With PET-OMat-S (machine-learned potential), we obtain for PtNi₃S₆ in R32 an average volume per atom of 15.7 Å³ per atom.

With SevenNet-0 (machine-learned potential), we obtain for SiC₂N₄ in Pn3̄m (+1.2% biaxial strain in the (111) plane) an average volume per atom of 20.3 Å³ per atom.

Calculations on UNiGa in P6̄2m with GAM (remark: doubtful) yield an average volume per atom of 18.1 Å³ per atom. Experimentally, it has a volume of 17.32 Å³/atom (diffraction).

Calculations on Sc5OsPd4 in P4/mmm with HISS yield an average volume per atom of 17.7 Å³ per atom.